Simulation summary

Rh3Pt (P4/mmm), (110)-oriented surface, 7.6 Å film by LDA → calculated band gap 0.0 eV
ZrTiGe (I4/mmm) by optB88-vdW → calculated band gap 0.0 eV
Ga4Al2PSb4As (P1) by HSE06 → calculated band gap 1.0 eV
Ti5AlSn2 (I4/mcm) by HSE06 → calculated band gap 0.0 eV
MgY2 (Cmcm), (001)-oriented surface, 8.1 Å film by r2SCAN+D3(BJ)-ATM → calculated band gap 0.0 eV
kotulskite (PdTe) (P63/mmc) by PBEsol → calculated band gap 0.0 eV; vs lab value: band gap = 0 eV (a metal, no gap)
CoPtSi2 (P21) by r²SCAN → calculated band gap 0.0 eV
Ca6SO2Cl6 (P-31m) by HSE06+D3 → calculated band gap 5.2 eV